We ran GLLB-SC on orthorhombic Ge1 Mg1 O2 (Amm2, no. 38) (P = 10 GPa) and found that its calculated electronic band gap is 1.9 eV.
When BaCaC2O6 (R-3m) is calculated with HSE06@PBE, the calculated electronic band gap is 6.1 eV.
We ran rVV10 on ZrSeTe (P63mc) and found that its ρ is 5.678 g/cm³, its mean nearest-neighbour distance is 2.808 Å, its lattice parameter along the a axis is 3.851 Å, its cell parameter along the c axis is 13.56 Å and its mean bond length between the Zr site and its 6 nearest neighbours is 2.850 Å.
When In4PO4I (C2/m) is calculated with r²SCAN, the average distance from the In site to the atoms in its nearest-neighbour shell is 2.197 Å.
When trigonal C5 Ge3 Si4 Sn4 (P3m1, no. 156) (P = 3 GPa) is calculated with rev-vdW-DF2, the lattice parameter along the a axis is 3.410 Å, the cell parameter along the c axis is 26.56 Å, the ρ is 5.372 g/cm³, the mean nearest-neighbour distance is 2.088 Å, the d_min(C–first shell) is 1.831 Å and the maximum distance from C to its first-shell neighbors is 2.156 Å.
We ran HSE06 on a sheet of Bi2Sb4Se3Te6 and found that its electron affinity is 4.4 eV.
When rock-salt ZrN (Fm-3m) (+0.75% biaxial strain in the (001) plane) is calculated with PET-MAD-S 1.6 (machine-learned potential) (remark: without LO-TO splitting), the maximum zone-center phonon frequency (no LO-TO splitting) is 480 cm⁻¹.
When rhombohedral Cu3 Na1 O2 (R-3m, no. 166) (P = 2.5 GPa) is calculated with PBEsol, the directional harmonic mean hole mass ⟨1/m_h*⟩⁻¹ is 0.728 m_0.
We ran rigid-ion Morse (force field) on cubic SrTiO3 (Pm-3m) (-0.5% biaxial strain in the (001) plane) and found that its strain energy per atom is 0.492 meV per atom and its mean in-plane stress σ_∥ (positive = tensile) is -1.316 GPa.
When orthorhombic Pd1 Pt1 Si2 (Pmn21, no. 31) (-1.5% [100] uniaxial strain) is calculated with r²SCAN, the lattice parameter along the a axis is 3.510 Å, the unit-cell edge length b is 5.609 Å, the cell parameter along the c axis is 6.053 Å, the ρ is 9.967 g/cm³, the mean nearest-neighbour distance is 2.429 Å and the d_min(Pd–first shell) is 2.418 Å.
When triclinic Bi1 F10 P1 (P-1, no. 2) is calculated with PBE+D3(BJ), the E_form is -2.1 eV per atom.
We ran PBEsol+D3 on cesium hexaiodostannate(IV) double perovskite (remark: without LO-TO splitting) and found that its maximum zone-center phonon frequency (no LO-TO splitting) is 164 cm⁻¹.
We ran GFN1-xTB (tight binding) on GeC (P3m1) (-4.5% biaxial strain in the (0001) plane, other dimensions held) and found that its directional harmonic mean hole mass ⟨1/m_h*⟩⁻¹ is 0.655 m_0, its strain energy per atom is 71.89 meV per atom and its mean in-plane stress σ_∥ (positive = tensile) is -22.79 GPa.
When an atomically thin sheet of Ga1 In1 Se2 (uniaxial strain ε_xx = +3.2%, x ∥ shortest lattice vector) is calculated with PBE (remark: doubtful), the ionisation energy is 5.8 eV.
When rocksalt hafnium mononitride is calculated with rSCAN, the bulk modulus K is 294 GPa. As measured, it has a bulk modulus of 306 GPa (rock salt, from single-crystal elastic constants).
When hcp tantalum metal is calculated with ADP (force field) (remark: doubtful: it relaxed to a cell whose proportions differ from the given one's by over 8%), the atomic volume is 19 Å3/atom. In the lab, Ta (P-421m) shows a volume of 18.41 Å³/atom (diffraction).
We ran r2SCAN+rVV10 on orthorhombic Cr1 Si6 Ti2 (C222, no. 21) (remark: doubtful: it includes the strain energy of another functional's geometry) and found that its E_form is -0.4 eV per atom.
We ran WC on FeCoNi (P3m1) and found that its electronic density of states near the Fermi level (within about 0.2 eV) is 1.302 states/eV per atom, its mean Fermi velocity ⟨v_F⟩ is 2.412 10⁵ m/s, its near-E_F spin polarization is -55.36 % and its highest spin magnetic moment among all atomic sites is 2.278 Bohr magnetons.
We ran optB88-vdW on trigonal Re1 S3 Se1 W1 (P3m1, no. 156) and found that its lowest zone-center optical phonon frequency (negative if imaginary) is 25.16 cm⁻¹.
We ran r²SCAN on YbSi (Cmcm) (+0.8% uniaxial strain along [100]) and found that its electronic density of states near the Fermi level (within about 0.2 eV) is 0.317 states/eV per atom, its mean Fermi velocity ⟨v_F⟩ is 3.765 10⁵ m/s, its strain energy per atom is 0.360 meV per atom and its σ_uniaxial (tensile > 0) is 0.713 GPa.
We ran PBE on TeO2 (P43212) and found that its static dielectric constant is 24. As measured, it has a static permittivity of 23.44 (paratellurite, single crystal, 300 K).
When tetragonal Bi3 K5 Sr2 (I4/mmm, no. 139) (in the K5Sr2Sb3 lattice) is calculated with PBE, the mean nearest-neighbour distance is 3.561 Å and the average distance from the Bi site to the atoms in its nearest-neighbour shell is 3.657 Å.
When monoclinic Hf2 Se1 Te3 (Pm, no. 6) is calculated with r²SCAN, the E_form is -1.1 eV per atom.
We ran PBEsol on trigonal C1 Nb1 Ta1 (P3m1, no. 156) ((0001) plane strained biaxially by +0.75%) and found that its atomic volume is 14 Å3/atom.
We ran PBEsol on Sn3In (Pm-3m) (remark: without LO-TO splitting) and found that its maximum zone-center phonon frequency (no LO-TO splitting) is 102 cm⁻¹.
We ran r²SCAN on CaF2 (Fm-3m) and found that its atomic volume is 13 Å3/atom. When it is measured, the volume is 13.59 Å³/atom (298 K, diffraction).
We ran r2SCAN+rVV10 on 1T-platinum ditelluride and found that its E_form is -0.4 eV per atom. In the lab, it shows a formation enthalpy of -81 kJ/mol (powder, 298.15 K, calorimetry).
We ran r²SCAN on orthorhombic silver copper selenide (Cmcm, no. 63) and found that its E_form is -0.1 eV per atom.
We ran PET-OMat-S (machine-learned potential) on tetragonal I1 Nb2 Se8 (I422, no. 97) (remark: without LO-TO splitting) and found that its maximum zone-center phonon frequency (no LO-TO splitting) is 298 cm⁻¹.
When monoclinic Al1 Ga3 N6 Y2 (Cm, no. 8) is calculated with WC, the directional harmonic mean hole mass ⟨1/m_h*⟩⁻¹ is 1.294 m_0.
We ran PET-OMat-S (machine-learned potential) on trigonal As3 In4 Sb1 (P3m1, no. 156) and found that its Voigt–Reuss–Hill shear modulus is 20.26 GPa, its isotropic Young's modulus in the Voigt–Reuss–Hill (VRH) scheme is 52.60 GPa, its C11 is 72.49 GPa, its C12 is 32.62 GPa, its C13 is 23.15 GPa and its C33 is 88.81 GPa.
When cubic diamond (carbon) (+2% biaxial strain in (001), no Poisson relaxation) is calculated with PBE+D3(BJ), the lowest zone-center optical phonon frequency (negative if imaginary) is 1250 cm⁻¹.